Crystal; Symmetry; Case; experiment; Theory; Remark; Result
BaSrZrTiO6; F-43m; -2% biaxial strain in the (001) plane; -; PBE; -; atomic volume 13.3 Å³/atom
beta-CsPbI3; -; -1.5% biaxial strain in the (001) plane; unstrained CsPbI3 (β, tetragonal perovskite, P4/mbm): a = 8.827, c = 6.299 Å (high-temperature phase); PBEsol; -; "length of lattice vector a 8.462 Å; cell parameter along the c axis 6.412 Å; density ρ 5.215 g/cm3; mean nearest-neighbour distance 3.281 Å; shortest Pb–neighbor distance in the first coordination shell 3.123 Å; d_max from Pb to its first coordination shell 3.206 Å"
Cs6CoZnCl10; I-42m; -; -; PBEsol; -; magnetization M 0.17 Bohr magnetons per atom
Pb3SSeTe; I4mm; -; -; PET-OMat-S (machine-learned potential); -; formation energy -0.48 eV atom⁻¹
GeTi3O8; R3m; -; -; rigid-ion Morse (force field); -; atomic volume 22.6 Å³/atom
6H-SiC; P63mc; -; band gap = 2.86 eV (6H, 298 K, indirect); HSE06@PBE; -; calculated band gap 2.93 eV
InGa2As3; C222; -; -; HSE06; doubtful: it includes the strain energy of another functional's geometry; total energy with respect to the I-4m2-ordered phase -0.640 meV atom⁻¹
zincblende HgO; -; -; HgO (Imm2): volume = 16.13 Å³/atom (diffraction); r2SCAN; -; atomic volume 18.0 Å³/atom